Computed values

As measured, bulk PbS0.5Se0.5 (alloy, Fm-3m) has a band gap of 0.33 eV (300 K).
Task: estimate the PBEsol result for the (100) surface of Pb2SSe (P4/nmm) (13.0 Å film).
Answer: calculated Eg (direct) 0.830 eV